Calculated properties

formula & symmetry & system & method & remark & result & experiment \\
\hline
SiO2 & P21/c & -0.75% biaxial strain in the (100) plane & DD-RSH-CAM & - & computed lowest direct bandgap 10.98 eV & unstrained SiO2 (P42/mnm): optical gap = 8.75 eV (single crystal, 290 K, optical absorption threshold) \\
tetragonal intermetallic MnFe4Co2Pd & P42/mmc, No. 131 & - & DFT (r2SCAN) & - & crystal density 8.389 g/cm3; mean nearest-neighbour (NN) spacing 2.502 Å; a-axis length 5.880 Å; cell length c 5.755 Å & - \\
orthorhombic PbTlI2Br & Pmmm, No. 47 & at 0.5 gigapascals & DFT-PBEsol & - & volume 39.6 A^3/atom & - \\
tetragonal Zr2NbSb (zirconium niobium antimonide) & P4/mmm, No. 123 & - & DFT (r2SCAN) & - & electronic DOS in a window of about ±0.2 eV centered on the Fermi energy 0.558 states/eV per atom; mean Fermi speed 4.254 10⁵ m/s & - \\
tetragonal Cd2SnS2Se & I4mm, No. 107 & (110) plane strained biaxially by -0.75% & DFT (r2SCAN) & - & out-of-plane strain ε_⊥ for the (110) orientation 0.451 % & - \\
tetragonal Hf4MoSi3 (hafnium molybdenum silicide) & I4/mcm, No. 140 & (110) plane strained biaxially by -0.8% & DFT-PBEsol & - & electronic DOS in a window of about ±0.4 eV centered on the Fermi energy 0.545 states/eV per atom; E(ε) − E(0) 2.544 meV/atom; mean in-plane stress (negative in compression) -3.025 GPa & - \\
trigonal Sc5BiSe6Te3 & P3m1, No. 156 & - & optB88-vdW & - & conduction-band effective mass 1.30 m_e & - \\
Al4C2SSe & I-4 & - & DFT (r2SCAN) & - & C13 87.90 GPa; C33 172.4 GPa; C44 100.6 GPa; polycrystalline Poisson's ratio ν (Hill average) 0.244; polycrystalline longitudinal sound velocity 8.149 km/s; aggregate shear-wave velocity V_S 4.744 km/s & - \\
orthorhombic ordered Si0.5Ge0.25Sn0.25 & Pmm2, No. 25 & - & DFT (r2SCAN) & - & volume 24.0 A^3/atom & - \\
tetragonal intermetallic Nb8Ru & I4/mmm, No. 139 & uniaxial [100] strain of +0.5% & DFT (r2SCAN) & - & cell length c 3.260 Å; crystal density 8.953 g/cm3; mean nearest-neighbour (NN) spacing 2.795 Å; minimum first-shell distance around Nb 2.782 Å; d_max from Nb to its first coordination shell 3.319 Å; mean ε_trans -0.171 % & - \\
orthorhombic Sn3Ag3Y3SrBa2 & Imm2, No. 44 & - & optPBE-vdW & - & electronic DOS in a window of about ±0.4 eV centered on the Fermi energy 0.603 states/eV per atom & - \\
tetragonal intermetallic LaAg2Pb2 & I4/mmm, No. 139 & - & HSE03 & - & electronic DOS in a window of about ±0.2 eV centered on the Fermi energy 0.233 states/eV per atom & - \\
hexagonal intermetallic LaGdNi4Ga2 & P-6m2, No. 187 & - & DFT-PBEsol & without LO-TO splitting & top zone-centre optical mode 251 cm⁻¹ & - \\
tetragonal Ba2ZnF6 (barium zinc fluoride) & I4/mmm, No. 139 & -3% biaxial strain parallel to (110), zero out-of-plane strain & AM05 & - & computed band-gap energy 5.37 eV & - \\
rhombohedral YInS2 (yttrium indium sulfide) & R-3m, No. 166 & - & PET-MAD-S 1.6 (machine-learned potential) & - & heat of formation -1.66 eV/atom & - \\
tetragonal intermetallic Sc2Cd & I4/mmm, No. 139 & - & DFT-PBEsol & - & heat of formation -0.20 eV/atom & - \\
tetragonal ordered Cr2In0.5Ga0.5 & P4/nmm, No. 129 & - & r2SCAN+rVV10 & doubtful: it includes the strain energy of another functional's geometry & heat of formation 0.15 eV/atom & - \\
cubic intermetallic NbMnFeGa & P-43m, No. 215 & - & DFT (r2SCAN) & - & computed band-gap energy 0.00 eV & - \\
monoclinic intermetallic Y5ScNi2Zn4 & C2/m, No. 12 & (001) plane strained biaxially by +3% & HSE12s & - & electronic DOS in a window of about ±0.4 eV centered on the Fermi energy 0.559 states/eV per atom; E(ε) − E(0) 14.21 meV/atom; mean in-plane stress (negative in compression) 3.467 GPa & - \\
trigonal ordered Mg0.25Cd0.5Zn0.25Te & P3m1, No. 156 & - & DFT-PBEsol & - & directionally averaged hole effective mass (harmonic mean) 0.228 m_e & - \\
monoclinic ordered KAu2As0.5P0.5 & C2, No. 5 & I-4 ordering & hybrid DFT (HSE06) & - & computed band-gap energy 0.97 eV & - \\
Ge3S2Te4 & P3m1 & - & rev-vdW-DF2 & - & electronic DOS in a window of about ±0.2 eV centered on the Fermi energy 0.745 states/eV per atom & - \\
monoclinic Si7C & Pm, No. 6 & (100) plane strained biaxially by +1% & rSCAN & - & electronic DOS in a window of about ±0.2 eV centered on the Fermi energy 0.050 states/eV per atom & - \\
tetragonal intermetallic MoNi2Cu & P4/mmm, No. 123 & - & RPA@r2SCAN & - & heat of formation 0.01 eV/atom & - \\